First-principles data

## Be4Te3Se (Amm2), ε_biax = +3% in the (010) plane
AM05 results
remark: without LO-TO splitting
highest phonon wavenumber at q = 0 (without LO–TO splitting): 504 cm^-1

## Cu3Y3SeS5 (P31m)
B3LYP results
calculated energy gap: 2.0 eV

## Zr2CO (R-3m)
PBEsol results
Debye temperature from elastic wave velocities: 593.7 K

## TiHfCAs (P-6m2)
r2SCAN results
mean atomic volume: 15 Å³/atom

## B2NP (Pmc21)
GAM results
directional harmonic mean hole mass ⟨1/m_h*⟩⁻¹: 0.314 m0
Hill-averaged shear modulus G_H: 223.2 GPa
isotropic Young's modulus in the Voigt–Reuss–Hill (VRH) scheme: 499.6 GPa
isotropic Poisson ratio (VRH): 0.119
Vickers hardness (empirical model): 33.71 GPa

## Na3As (Pm-3m)
PBEsol results
remark: doubtful: the gap is so narrow that the bands may be inverted
directional harmonic mean hole mass ⟨1/m_h*⟩⁻¹: 1.247 m0

## Cu2InAlSeS3 (P1)
PBEsol results
remark: doubtful
average high-frequency dielectric constant: 8.930
polarization-averaged long-wavelength refractive index: 2.988

## RbKBr2F2 (Cmcm), ε_biax = +1.5% in the (100) plane
HSE06 results
calculated energy gap: 3.3 eV

## Cd2HgZnS4 (R3m), +1% uniaxial strain along [1-100]
r2SCAN results
lowest ω_opt(Γ) (< 0 if imaginary): 24.57 cm^-1

## GaAl3As4 (P-43m)
GFN1-xTB (tight binding) results
mean atomic volume: 22 Å³/atom

## Ag2SnSe2Te (Cmc21)
PET-OMat-S (machine-learned potential) results
B_0: 40 GPa

## CuAl (P6/mmm)
HSE06 results
mean atomic volume: 15 Å³/atom
experimental value: CuAl (C2/m): volume = 14.03 Å³/atom (diffraction)

## AuAl (P63/mmc)
PBEsol results
formation enthalpy: -0.3 eV/atom
experimental value: AuAl (phase not stated): formation enthalpy = -77.4 kJ/mol, or -0.401 eV/atom (assumed ordered)

## Mg3MoP4 (Pmn21), -0.5% uniaxial deformation along [100]
TM results
mean atomic volume: 23 Å³/atom

## RhO2 (R-3m)
r2SCAN results
density of states within about 0.4 eV of the Fermi energy: 0.785 states/eV per atom

## CdMgZn3STe4 (Cm)
HSE06 results
maximum phonon frequency at Γ (simulation cell): 297.5 cm^-1
energy of mixing ΔE_mix (reference states: CdZn4STe4 and CdMg4STe4, both in space group Imm2): 12.82 meV per atom

## MgCd2S2Te (P3m1)
GLLB-SC results
calculated energy gap: 1.0 eV

## MgCd2S3 (P3m1), +1.2% biaxial strain in the (0001) plane
PET-OMAD-S (machine-learned potential) results
mean atomic volume: 24 Å³/atom

## Mg4IrAgGe2 (P-6m2)
HSE06 results
calculated energy gap: 0.0 eV

## LiBaSb (P63/mmc)
LDA results
lowest ω_opt(Γ) (< 0 if imaginary): 70.24 cm^-1

## SrS3 (P-421m)
PET-OMat-S (machine-learned potential) results
formation enthalpy: -1.0 eV/atom

## Ta3C2 (P-3m1)
r2SCAN results
formation enthalpy: -0.7 eV/atom

## Na2SnSTe2 (P3m1), fixed Ag2SnSTe2 cell
r2SCAN results
mean NN distance: 2.841 angstrom
avg. NN distance at the Na site (6 neighbors): 2.943 angstrom

## AuIn2 (P4/mmm), fixed PdIn2 cell
PBEsol results
remark: doubtful
mean Fermi velocity ⟨v_F⟩: 10.84 10⁵ m/s

## CdS (P42/mnm)
r²SCAN+D4 results
mean atomic volume: 26 Å³/atom
experimental value: CdS (F-43m): volume = 24.81 Å³/atom (diffraction)

## Sc2NiZn (P4/mmm)
HSE06 results
density of states within about 0.2 eV of the Fermi energy: 0.512 states/eV per atom

## In4GaAsP4 (Imm2)
r²SCAN+D3(BJ) results
remark: doubtful: it includes the strain energy of another functional's geometry
formation enthalpy: -0.4 eV/atom

## Sc3Ti3In2 (Amm2)
r2SCAN results
density of states within about 0.2 eV of the Fermi energy: 0.748 states/eV per atom
electron spin polarization in an energy window around E_F: 30.04 %
largest local magnetic moment (spin contribution): 1.249 Bohr magnetons

## Cs2ZrCl6 (P-3m1), +0.5% uniaxial deformation along [1-100]
r2SCAN results
mean atomic volume: 31 Å³/atom
experimental value: unstrained Cs2ZrCl6 (Fm-3m): volume = 31.31 Å³/atom (diffraction)

## Ti3MoSi2 (Fmm2)
r²SCAN+SOC results
mean atomic volume: 15 Å³/atom

## KIrSe2 (R3m)
r2SCAN results
electron band mass: 0.36 m0

## β-Si3N4 (P63/m), +2.25% shear strain between [0001] and [11-20]
PET-OMAD-S (machine-learned potential) results
lowest ω_opt(Γ) (< 0 if imaginary): 170.3 cm^-1